First-principles data

With CHGNet 0.3.0 (machine-learned potential), we obtain for TiV3C3 in R3m (-3% biaxial strain in the (0001) plane) a mean atomic volume of 10.0 Å³/atom.
Calculations on Cs2SiF6 in Fm-3m with LDA yield a mean atomic volume of 17.8 Å³/atom. In experiments on Cs2SiF6 (Fm-3m), the volume is 19.52 Å³/atom (diffraction).
With PET-OMAD-S (machine-learned potential), we obtain for TaTi3Si4C8 in R3m (at 6 GPa) a mean atomic volume of 11.4 Å³/atom.
With r2SCAN+rVV10, we obtain for TaCo3Si5 in I-4m2 a mean atomic volume of 13.3 Å³/atom.
With PBEsol, we obtain for Cu3Fe7Ni2Pd2 in P4mm a mean atomic volume of 11.7 Å³/atom.
With MACE-MPA-0 (machine-learned potential), we obtain for Sc4IrCoFe2 in R-3m a mean atomic volume of 15.9 Å³/atom.
Calculations on Al3NO7 in R3m with PBEsol yield a mean atomic volume of 10.3 Å³/atom.
Calculations on BiAs7O12 in P1 with rev-vdW-DF2 yield a mean atomic volume of 15.1 Å³/atom.
Calculations on CaAl2Te4 in P-42m with LDA yield a mean atomic volume of 34.6 Å³/atom.
Calculations on SbAsTe3 in P1 with PBEsol yield a mean atomic volume of 31.1 Å³/atom.
With HSE06, we obtain for InZnBi in Cm a mean atomic volume of 25.9 Å³/atom.
Calculations on Ni3AgSn2Sb in Cm (at 4 GPa) with r²SCAN yield a mean atomic volume of 16.7 Å³/atom.
With HISS, we obtain for Ca2CoAu3 in C2/m a mean atomic volume of 20.8 Å³/atom.
Calculations on In3GaAs2Sb2 in Amm2 (-1% biaxial strain parallel to (010)) with r²SCAN yield a mean atomic volume of 29.9 Å³/atom.
Calculations on V3In in P4/mmm with r2SCAN+SOC yield a mean atomic volume of 15.1 Å³/atom.
With r²SCAN, we obtain for Hf2Nb3MoN6 in Amm2 (-2% biaxial strain parallel to (001)) a mean atomic volume of 10.6 Å³/atom.
Calculations on MoIr in Pm-3m with PET-OMAD-S (machine-learned potential) yield a mean atomic volume of 15.0 Å³/atom. In experiments on MoIr (Pmma), the volume is 14.64 Å³/atom (diffraction).
Calculations on Y5PAs4 in Immm (+1.6% biaxial strain parallel to (001)) with PET-OMat-S (machine-learned potential) yield a mean atomic volume of 24.9 Å³/atom.
With MACE-MPA-0 (machine-learned potential), we obtain for Nb in Im-3m (+1.6% biaxial strain parallel to (110)) a mean atomic volume of 18.3 Å³/atom. In the lab, unstrained Nb (Im-3m) shows a volume of 18.56 Å³/atom (diffraction).
With PBEsol, we obtain for BaMgCo5P2 in P4/mmm a mean atomic volume of 14.8 Å³/atom.
With PBEsol, we obtain for Tl2MnF6 in P-3m1 a mean atomic volume of 15.5 Å³/atom.
With SOGGA, we obtain for Cu3BiTe4 in P-43m a mean atomic volume of 27.5 Å³/atom.
With r2SCAN+rVV10, we obtain for CoSi4O10 in P4/ncc a mean atomic volume of 12.8 Å³/atom.
With PBEsol, we obtain for TaTi3Si2 in Fmm2 a mean atomic volume of 15.3 Å³/atom.